{"compound": "ZnTiN2", "space_group": "I-42d, #122", "system": "using the ZnHfN2 cell parameters", "method": "GLLB-SC", "calculated direct gap E_g,dir [eV]": 3.868}
{"compound": "KPN2", "space_group": "Fd-3m", "method": "rVV10", "B_0 [GPa]": 168}
{"compound": "CsAg2I3", "space_group": "Immm", "method": "HSE06 hybrid DFT", "enthalpy of formation [eV atom⁻¹]": -0.9}
{"compound": "Rb2LiGaF6", "space_group": "Fm-3m, #225", "method": "r2SCAN meta-GGA", "calculated density [g/cm3]": 4.429, "average nearest-neighbor distance ⟨d_NN⟩ [Å]": 2.133, "lattice parameter a [Å]": 8.155, "avg. NN distance at the Rb site (12 neighbors) [Å]": 2.886, "measured": "a = 8.208 Å (powder, X-ray diffraction)"}
{"compound": "MgZrRhAl", "space_group": "F-43m, #216", "method": "PET-OMat-S (machine-learned potential)", "polycrystalline longitudinal elastic wave velocity v_l [km s⁻¹]": 5.680, "transverse elastic wave velocity in the polycrystal [km s⁻¹]": 3.016, "θ_D^el [K]": 391.3}
{"compound": "YAlO2S", "space_group": "P4mm, #99", "method": "DFT (PBEsol)", "lowest q = 0 optical phonon frequency ν_opt (minus sign if imaginary) [cm^-1]": 206.2, "orientationally averaged electronic relative permittivity ε_r,∞": 4.668, "direction-averaged n(0)": 2.160, "birefringence (n_e − n_o)": -0.013}
{"compound": "stannite-type Ag2ZnSnS4", "system": "(001) in-plane biaxial strain of +1%", "method": "CAM-B3LYP", "remark": "without LO-TO splitting", "highest Γ-point phonon frequency [cm^-1]": 345}
{"compound": "In5AlP4As2", "space_group": "P3m1, #156", "system": "+2.4% biaxial (0001) strain at constant perpendicular cell length", "method": "PET-MAD-S 1.6 (machine-learned potential)", "strain energy [meV per atom]": 13.76, "mean in-plane stress σ_∥ (positive = tensile) [GPa]": 3.402}